Simulation summary

Formula, Symmetry, Theory, Result, measured
Ba2CuAlS4, "Fddd, No. 70", HSE06, computed minimum direct band gap 2.78 eV; decomposition energy ΔEd (compound minus competing phases) 88 meV per atom, -
lead(II) metavanadate (PbV2O6), "Pnma, No. 62", HSE06, computed minimum direct band gap 3.46 eV, band gap = 2.6 eV